Calculated properties

With LDA, we obtain for CsZnInBr5Cl (space group P1, no. 1) (remark: doubtful: it includes the strain energy of another functional's geometry) an energy of mixing ΔE_mix (reference states: CsZnInCl6 and CsZnInBr6, both in space group P312) of -0.575 meV/atom.
Calculations on Sr4BaO5 (space group I4/mmm) with r2SCAN0+SOC yield a calculated bandgap energy of 4.5 eV.
Calculations on LaNbGe (space group P4/nmm, no. 129) with optB86b-vdW yield a mean density of states in a window of roughly ±0.2 eV centred on EF of 0.831 states/eV per atom.
With WC, we obtain for PtSb2 (space group Fm-3m) a mean density of states in a window of roughly ±0.2 eV centred on EF of 0.335 states/eV per atom.
With PBEsol+D3(BJ), we obtain for Be6S5O (space group P31m, no. 157) a cell volume per atom of 12 Å3/atom.
Calculations on Ta4Ru3 (space group P6/mmm, no. 191) with PET-OMat-S (machine-learned potential) yield a bulk elastic modulus of 221 GPa.
Calculations on In4AlP4Bi (space group Imm2, no. 44) with PET-OMat-S (machine-learned potential) yield a Voigt–Reuss–Hill shear modulus of 23.17 GPa, a VRH Young's modulus of 60.84 GPa, a Poisson's ratio (Voigt–Reuss–Hill average) of 0.313, an isotropic aggregate VP of 4.146 km s⁻¹, an aggregate shear-wave velocity VS of 2.163 km s⁻¹ and an elastic Debye temperature θD of 238.8 K.
Calculations on ordered Mg0.4Zn0.6Se (space group R3m, no. 160) with r2SCAN yield a ΔHf of -1.1 eV per atom.
Calculations on monoclinic NO2 (space group P21/c) (at 2 GPa) with PET-MAD-S 1.6+D3(BJ) (machine-learned potential) yield a cell volume per atom of 11 Å3/atom. As measured, NO2 (P21/c) at ambient pressure has a volume of 13.54 Å³/atom (228 K, diffraction).
With LDA, we obtain for rock-salt barium oxide ([001]–[110] shear strain: +3%) a strain-induced change in total energy of 2.030 meV/atom and a τ of 1.064 GPa.
With GLLB-SC, we obtain for YVO4 (yttrium orthovanadate) (space group I4_1/amd, no. 141) (under biaxial strain of -4.5% in the (001) plane, other dimensions fixed) a calculated minimum vertical band gap of 5.000 eV. When unstrained YVO4 (I41/amd) is measured, the optical gap is 4.0 eV (approximate absorption edge).
Calculations on CdLaAg2 (space group R-3m, no. 166) with PBEsol yield a cell volume per atom of 23 Å3/atom.
Calculations on AgV4GaC2 (space group P-6m2, no. 187) with r2SCAN yield an electrical resistivity at 300 K of 29 μΩ-cm.
With rVV10, we obtain for ScGaSb2Te6 (space group R3m) a ΔHf of -0.4 eV per atom.
With PBEsol, we obtain for TlCuHfSe3 (space group Cmcm) an elastic Debye temperature θD of 204.8 K.
Calculations on δ′-niobium nitride (uniaxially strained by -1.6% along [0001]) with r2SCAN yield a lattice parameter a of 2.979 Å, a cell parameter along the c axis of 5.494 Å, a calculated density of 8.410 g/cm³, a mean nearest-neighbour (NN) spacing of 2.201 Å, a minimum first-shell distance around N of 2.201 Å and a maximum first-shell N–neighbour separation r_max of 2.201 Å. When unstrained NbN (fcc, Fm-3m) is measured, the density is 8.4 g/cm³ (298 K). When unstrained NbN (hexagonal, P63/mmc) is measured, a = 2.968, c = 5.548 Å.
With PBEsol on HSE06 bands with spin–orbit coupling, we obtain for NaBeSb (space group P63/mmc) a spherically averaged electron mobility μn (300 K) of 68.02 cm² V⁻¹ s⁻¹, a μe,ab (300 K) of 61.83 cm² V⁻¹ s⁻¹, an electron mobility μe in the c direction at 300 K of 80.39 cm² V⁻¹ s⁻¹, a 300 K hole mobility μp, avg. over crystal directions of 152.6 cm² V⁻¹ s⁻¹, a hole mobility within the (001) plane at 300 K of 219.1 cm² V⁻¹ s⁻¹ and a hole mobility along the c axis at 300 K of 19.52 cm² V⁻¹ s⁻¹.
With HISS+SOC, we obtain for AgCuGa2 (space group I-4m2, no. 119) a mean density of states in a window of roughly ±0.2 eV centred on EF of 0.274 states/eV per atom and a mean Fermi speed of 12.82 10⁵ m/s.
With PET-OMAD-S (machine-learned potential), we obtain for CdGeN2 (cadmium germanium nitride) (space group R-3m, no. 166) a cell volume per atom of 16 Å3/atom.
Calculations on TeO2 (tellurium dioxide) (space group C2, no. 5) with HSE06 (remark: doubtful: it relaxed to a cell whose proportions differ from the given one's by over 8%) yield a calculated minimum vertical band gap of 4.383 eV. In the lab, TeO2 (alpha-TeO2 (paratellurite), P41212) shows a smallest direct gap of 3.79 eV (powder, diffuse reflectance spectroscopy).
Calculations on SrBi2O4 (space group C2/m, no. 12) ((100) in-plane biaxial strain of +0.75%) with PBE0+SOC yield a calculated bandgap energy of 4.3 eV.
With r2SCAN, we obtain for GaNbO4 (space group C2/m) a lattice parameter a of 12.49 Å, a lattice constant b of 3.795 Å, a cell parameter along the c axis of 6.622 Å, a calculated density of 5.040 g/cm³, a mean nearest-neighbour (NN) spacing of 1.883 Å and a β (conventional cell) of 107.9 deg. Experiment gives GaNbO4 (C2/m) a = 12.66, b = 3.792, c = 6.615 Å (diffraction, on the paper's own axes).
Calculations on Y5P (space group C2/m, no. 12) with HSE06 yield a calculated bandgap energy of 0.0 eV.
With HSE06, we obtain for chalcopyrite magnesium silicon arsenide ((001) in-plane biaxial strain of -1.5%) (remark: without LO-TO splitting) a highest-frequency Γ mode without LO–TO splitting of 403 cm⁻¹.
Calculations on CaPtIn5 (space group P4/mmm, no. 123) with r2SCAN yield a mean density of states in a window of roughly ±0.2 eV centred on EF of 0.330 states/eV per atom.
Calculations on HfAg2In (space group P2/m, no. 10) with r2SCAN (remark: doubtful) yield a mean density of states in a window of roughly ±0.2 eV centred on EF of 0.425 states/eV per atom, a mean Fermi speed of 5.692 10⁵ m/s, a Voigt–Reuss–Hill shear modulus of 24.11 GPa, a VRH Young's modulus of 66.88 GPa, a direction-averaged Drude plasma frequency of 4.887 eV and a mean ρ0 × λ over crystal directions of 14.94 10⁻¹⁶ Ω m².
With rVV10, we obtain for Na2IrNi (space group R3m) a ΔHf of 0.3 eV per atom.
With r2SCAN, we obtain for ordered NiGa0.5Al0.5 (space group P4/mmm, no. 123) a stiffness matrix element C13 of 159.8 GPa, a stiffness matrix element C33 of 210.4 GPa, a stiffness matrix element C44 of 118.6 GPa, a Poisson's ratio (Voigt–Reuss–Hill average) of 0.333, an isotropic aggregate VP of 5.955 km s⁻¹ and an aggregate shear-wave velocity VS of 2.982 km s⁻¹.
With r2SCAN, we obtain for Cs2AgTaSe4 (space group Fddd, no. 70) (uniaxially strained by -1% along [010]) a strain-induced change in total energy of 0.178 meV/atom and a stress along the uniaxial loading direction (positive for tension) of -0.157 GPa.
Calculations on Ta2NbSi2 (space group P4/mbm, no. 127) with r2SCAN+SOC yield a mean density of states in a window of roughly ±0.2 eV centred on EF of 0.562 states/eV per atom.
With PET-OMAD-S (machine-learned potential), we obtain for SrCa2Zn3 (space group P4/mmm, no. 123) a ΔHf of -0.2 eV per atom.
Calculations on Ge5SSe2Te2 (space group Cm, no. 8) with PBEsol yield an elastic Debye temperature θD of 271.1 K.